4H-SiC / LDA / average volume per atom: 10.2 Å^3/atom [measured: SiC (51-layer polytype, R3m): volume 10.34 Å³/atom (diffraction)]
InGaO₃ (space group Cm), +3% uniaxial strain along [010] / PBE+D3 / average volume per atom: 12.6 Å^3/atom [measured: unstrained InGaO3 (P63/mmc): volume 11.42 Å³/atom (diffraction)]
Ga₃N₂P (space group P3m1) / PET-OMat-S (machine-learned potential) / average volume per atom: 14.5 Å^3/atom
GeTa₂C₂Sn (space group P3m1) / PET-MAD-S 1.6 (machine-learned potential) / average volume per atom: 17.1 Å^3/atom